Compound	Space group	observed	Functional	B0 [GPa]
BiMnO5As	P-1	-	r²SCAN+U	61
InLa2	P-6m2	-	DFT-r2SCAN	41
Re2NbTi	Fm-3m	-	DFT-r2SCAN	261
Ba2ScIrO6	Fm-3m	-	DFT-r2SCAN	164
Pt3Ca2Si5	Ibam	-	DFT-r2SCAN	132
SnAl4O7	C2/c	-	r²SCAN+rVV10	120
Ba4GeAs4	P-43n	-	r²SCAN+rVV10	41
Ir4Ca3Ge4	I-43m	-	DFT-r2SCAN	133
rhombohedral B4C	R-3m	bulk modulus = 243 GPa (rhombohedral boron carbide, single crystal, single-crystal synchrotron XRD in diamond anvil cell to 74 GPa)	DFT-r2SCAN	234
VMn2O5	Pnma	-	r²SCAN+U	114
OsTh2Ge	P21/m	-	r²SCAN+rVV10	101
layered MnLi2O3	C2/m	-	DFT-r2SCAN	127